Computed values

At the r2SCAN level, Ni6CuAl (P4/mmm) shows a formation energy of -0.2 eV per atom. At the r2SCAN level, FePd4 (No. 87) shows a density of 10.99 g/cm³, an energy above competing phases of 26 meV/atom, a cohesive energy of 4.33 eV/atom and a states at Fermi level of 0.82 per eV per atom. According to HSE06, CsDySe2 (No. 166) (remark: 4f levels left out) has a calculated band gap of 2.6 eV. According to r2SCAN, the (01-12) surface of Y3AsS2 (P-3m1) (remark: on (01−12), with the saddle 0.04 eV below the gas) has a barrier to splitting gaseous H2O in r2SCAN of 0.00 eV. According to r2SCAN, Mg3Pd20P6 (No. 225) has a magnetic moment of 0.0 μB per atom. According to G0W0 with spin-orbit coupling, Pb2Y2O7 (No. 227) has a calculated band gap of 2.5 eV. According to PBEsol, a (210) slab of Cr3GeN (No. 113) has a surface energy of 2.2 J/m². According to r2SCAN, the (001) surface of Ta2Ni7 (C2/m) (no spin) has a surface energy of 2.8 J/m². At the HSE06 level, La3AgGeSe7 (No. 173) shows a volume of 26 Å³ per atom. According to r2SCAN, CeCoAl4 (Pmma) has a density of 4.85 g/cm³, an energy above competing phases of 5 meV/atom, a cohesive energy of 4.33 eV/atom and a states at Fermi level of 0.35 per eV per atom. According to r2SCAN, ScZrRu2 (No. 225) has a magnetic moment of 0.0 μB per atom. According to the study of doping limits (r²SCAN, against HSE06's band edges), Li2HgSiTe4 (No. 121) has a n-type doping limit below the conduction-band bottom of 0.40 eV and a p-type doping limit above the valence-band top of 0.75 eV. According to r²SCAN+rVV10, a (021) slab of Ag3BiSe4 (No. 12) has a work function of 5.1 eV. According to r2SCAN, a (110) slab of BiInO3 (bismuth indate) (No. 33) has a surface energy of 0.8 J/m². According to r2SCAN, Li3Rh2Zn4 (No. 164) has a magnetic moment of 0.0 μB per atom. At the r2SCAN level, Hf2ZrN (No. 15) shows a shear modulus of 81 GPa and a Young's modulus of 207 GPa. According to r²SCAN+rVV10, the (101) surface of ZrZnAl2 (P4/mmm) has a work function of 4.1 eV. At the r²SCAN+rVV10 level, Au3Pb2 (No. 43) shows a bulk modulus of 83 GPa. At the r2SCAN level, the (0001) surface of hcp Co (P63/mmc) shows an adsorption energy of H by r2SCAN of -0.59 eV, an adsorption energy of S by r2SCAN of -1.901 eV and an adsorption energy of H less that of S by r2SCAN of 1.31 eV. At the r2SCAN level, MgTi (No. 67) shows a density of 3.08 g/cm³, an energy above competing phases of 28 meV/atom, a cohesive energy of 3.17 eV/atom and a states at Fermi level of 0.50 per eV per atom. At the HSE06 level, ordered CdTe0.5S0.5 (No. 156) shows a calculated band gap of 0.9 eV. According to an estimate of Ce³⁺'s light (r²SCAN+U ΔSCF and a learned potential's force constants), BaSeO3 (barium selenite) (No. 11) has an estimated Stokes shift of Ce³⁺ of 0.40 eV and an estimated width of each of Ce³⁺'s two emission bands at 300 K of 249 meV. At the r2SCAN level, MgPt2Ga2 (No. 164) shows a bulk modulus of 131 GPa. According to r2SCAN, a (123) slab of Lu3Os2Ga9 (No. 71) has a surface energy of 1.4 J/m².